First-principles data

At the a fit to the RPA's screening (on r²SCAN's bands) level, NaCl-type barium sulfide shows an inverse screening length μ of 1.23 Å⁻¹.
According to PBE, Cs1 Gd1 Te3 Zn1 (space group Cmcm) has an atomic volume of 38.2 A^3/atom. In experiments on it, the volume is 35.98 Å³/atom (153 K, diffraction).